First-principles data

Compound & Space group & System & measured & Method & Result \\
\hline
InBP$_{2}$ & No. 115 & - & - & PET-OMat-S (machine-learned potential) & elastic stiffness c44 61.42 GPa; Poisson's ratio (Hill) 0.288; Vickers hardness H$_{V}$ from an empirical formula 6.904 GPa; longitudinal wave velocity of the polycrystalline aggregate 5.967 km/s; transverse wave speed c$_{T}$ in a polycrystalline solid 3.255 km/s; θ$_{D}$ from the mean sound velocity 412.1 K \\
ZnCdHgSe3 & P3m1 & - & - & PET-OMat-S (machine-learned potential) & elastic stiffness c44 15.92 GPa; Poisson's ratio (Hill) 0.331; longitudinal wave velocity of the polycrystalline aggregate 3.378 km/s; transverse wave speed c$_{T}$ in a polycrystalline solid 1.699 km/s; θ$_{D}$ from the mean sound velocity 186.8 K \\
WNbC$_{2}$ & No. 123 & on the lattice of TaNbC2 & - & PET-OMat-S (machine-learned potential) & elastic stiffness c44 122.0 GPa; Poisson's ratio (Hill) 0.267; longitudinal wave velocity of the polycrystalline aggregate 6.488 km/s; transverse wave speed c$_{T}$ in a polycrystalline solid 3.659 km/s; θ$_{D}$ from the mean sound velocity 539.6 K \\
TlGaPAs & No. 156 & - & - & PET-OMat-S (machine-learned potential) & elastic stiffness c44 23.23 GPa \\
tetragonal PbTiO$_{3}$ & No. 99 & - & C44 69 GPa (tetragonal), Debye temperature 337 K (polycrystal, calorimetric, specific heat) & PBEsol & elastic stiffness c44 56.54 GPa; transverse wave speed c$_{T}$ in a polycrystalline solid 2.418 km/s; θ$_{D}$ from the mean sound velocity 343.9 K \\
AuAl$_{5}$S$_{8}$ & No. 216 & - & - & PBE+D4 & elastic stiffness c44 50.54 GPa; Poisson's ratio (Hill) 0.334; longitudinal wave velocity of the polycrystalline aggregate 6.108 km/s; transverse wave speed c$_{T}$ in a polycrystalline solid 3.049 km/s; θ$_{D}$ from the mean sound velocity 387.8 K \\
LaMg$_{2}$Ge$_{2}$ & No. 164 & - & - & PET-OMat-S (machine-learned potential) & elastic stiffness c44 27.41 GPa; Poisson's ratio (Hill) 0.303; longitudinal wave velocity of the polycrystalline aggregate 4.335 km/s; transverse wave speed c$_{T}$ in a polycrystalline solid 2.306 km/s; θ$_{D}$ from the mean sound velocity 261.1 K \\
ordered ZnSe$_{0.5}$Te$_{0.5}$ & No. 156 & - & - & MACE-MPA-0 (machine-learned potential) & elastic stiffness c44 18.31 GPa \\
V2ZnAl & P4/mmm & - & - & SevenNet-l3i5 (machine-learned potential) & elastic stiffness c44 90.33 GPa; Poisson's ratio (Hill) 0.390; longitudinal wave velocity of the polycrystalline aggregate 6.153 km/s; transverse wave speed c$_{T}$ in a polycrystalline solid 2.617 km/s; θ$_{D}$ from the mean sound velocity 364.3 K \\
Nb2CSi & R-3m & - & - & PET-OMat-S (machine-learned potential) & elastic stiffness c44 26.52 GPa; Poisson's ratio (Hill) 0.404; longitudinal wave velocity of the polycrystalline aggregate 5.913 km/s; transverse wave speed c$_{T}$ in a polycrystalline solid 2.372 km/s; θ$_{D}$ from the mean sound velocity 328.8 K \\
Zn$_{2}$HfGeO$_{6}$ & No. 146 & - & - & SevenNet-0 (machine-learned potential) & elastic stiffness c44 78.57 GPa \\
Ag$_{2}$In$_{2}$IClBr$_{2}$ & No. 99 & - & - & PBEsol & elastic stiffness c44 -1.14 GPa \\